Simulation summary

PbTiCl3I3 (space group P3), sheet, 2 layers by PBE+D3(BJ) (remark: doubtful) => IP 6.30 eV
In3GaSe3S (space group Pm) by SevenNet-l3i5+D3(BJ) (machine-learned potential) (remark: without LO-TO splitting) => highest-frequency Γ mode without LO–TO splitting 281 cm^-1
brucite MgH2O2 (space group P-3m1), sheet, 3 layers by HSE06@PBE => calculated Eg (direct) 5.055 eV
Ge3Si3N8 (space group Pm), neutral Ge-on-Si antisite (site 1 of 3), 28-atom cell, from the pure elements by PBEsol => defect formation energy 2.37 eV
Zr6CN5 (space group P-3m1, no. 164), S at the N position (SN) (site 2 of 3), 20% S doping by PBEsol => density of states within about 0.4 eV of the Fermi energy 0.350 states/eV per atom
ZnCdMgO3 (space group Cm, no. 8), Li at the Zn position (LiZn), substituted fraction x = 1/6 by PBEsol => ΔE_sub 0.99 eV
Heusler Co2MnSi(110) surface, 7.9 Å thick film by r2SCAN+rVV10 => work function Φ 4.70 eV
Re3S4Cl (space group P-1) by PBE+D3(BJ) => volume per atom 20.0 A^3/atom
Hf2MgN3I (space group P4/mmm, no. 123), Cu at the Mg position (CuMg), substituted fraction x = 1/4 by PBE => ΔE_sub 2.72 eV
hexagonal La2O3 (space group P-3m1), (0001) surface, 6.0 Å film by PBEsol => EA 1.72 eV; vs measured: La2O3 (P-3m1): electron affinity = 1.9 eV
D019 Fe3Ge(0001) surface, 4.2 Å thick film by LDA => work function Φ 5.09 eV
W2TaHf2C5 (space group C2/m, no. 12) by r2SCAN => density of states within about 0.4 eV of the Fermi energy 0.257 states/eV per atom
α-silver aluminium oxide(11-20) surface, 7.2 Å thick film by HSE06@PBE => EA 3.35 eV
Rb4PCl(100) surface (space group Pmn21, no. 31), 8.0 Å thick film by PBEsol => IP 1.93 eV
NaCl-type strontium monosulfide(001) surface, 8.9 Å thick film by LDA => EA 2.41 eV
PbSnSSe (space group Pmm2), neutral Pb-on-Sn antisite, 32-atom cell, from the pure elements by optB88-vdW (remark: doubtful: it includes the strain energy of another functional's geometry) => defect formation energy -0.21 eV
TiNbBa2O6 (space group P4/mmm, no. 123) by PBE => lattice parameter along the a axis 4.084 Å, unit cell dimension c 8.172 Å
β-trisilicon tetranitride by PBE (remark: doubtful: it includes the strain energy of another functional's geometry) => heat of formation -1.10 eV atom⁻¹; vs measured: formation enthalpy = -828 kJ/mol, or -1.226 eV/atom (powder, 298.15 K, fluorine combustion calorimetry)
Na2KN9 (space group C2/m, no. 12) by PBEsol => vL (polycrystal) 4.109 km s⁻¹, polycrystalline shear wave velocity 1.767 km s⁻¹, Debye temperature (elastic) 235.3 K
Zr5TiN6 (space group P-6m2, no. 187), Nb at the Zr position (NbZr) (site 2 of 3), 5% Nb doping by PBEsol => density of states within about 0.4 eV of the Fermi energy 0.292 states/eV per atom
BaSrHf2O6 (space group Imm2), F substituting for O (site 2 of 3), 16.7% F by optB88-vdW (remark: doubtful) => cell spin magnetic moment 0.000 Bohr magnetons, maximum local spin moment 0.000 Bohr magnetons
Zn3Mg3Se5O (space group R3, no. 146), neutral Zn vacancy (VZn) (site 1 of 3), cell size N_atoms = 24 by r2SCAN (remark: doubtful) => cell spin magnetic moment 1.953 Bohr magnetons
low quartz (silicon(IV) oxide), (0001) facet, 9.1 Å thick film by PBE+D3(BJ) => calculated energy gap 3.80 eV; vs measured: bulk SiO2 (quartz, P3121): band gap = 9.0 eV (approximate)
Janus SnSSe by LDA => calculated Eg (direct) 1.000 eV
Mo2WNbTa2 (space group Cmm2, no. 35), Hf at the Nb position (HfNb), substituted fraction x = 1/4 by r2SCAN+D3(BJ)-ATM (remark: doubtful: it includes the strain energy of another functional's geometry) => ΔE_sub 0.57 eV
Ga6P3Sb2As(100) surface (space group C2, no. 5), 12.3 Å thick film by HSE06@PBE => EA 3.80 eV
TiWO4(100) surface (space group I-4m2, no. 119), 5.8 Å thick film by r2SCAN => density of states within about 0.2 eV of the Fermi energy 0.406 states/eV per atom
Ga3CdPt2 (space group Pn-3m, no. 224) by PBEsol => heat of formation -0.43 eV atom⁻¹
CuSnO2 (space group P4mm) by rev-vdW-DF2 => lattice parameter along the a axis 3.828 Å, unit cell dimension c 4.369 Å, volumetric mass density 5.558 g/cm3, ⟨dNN⟩ 2.025 Å, average spacing between neighboring layers 4.369 Å
Sn2ScSrSi2(010) surface (space group Amm2, no. 38), 6.4 Å thick film by PBEsol => work function Φ 3.58 eV
AuCuSn8 (space group C222), (010) surface, 17.7 Å film by PBE => ⟨dNN⟩ 2.788 Å, film thickness t from the outermost nuclear positions 14.57 Å, separation of the closest pair of atoms 2.724 Å
rock-salt TiC (space group Fm-3m), (001) surface, 8.7 Å film by PBE => ⟨dNN⟩ 2.122 Å, film thickness t from the outermost nuclear positions 6.582 Å, separation of the closest pair of atoms 2.085 Å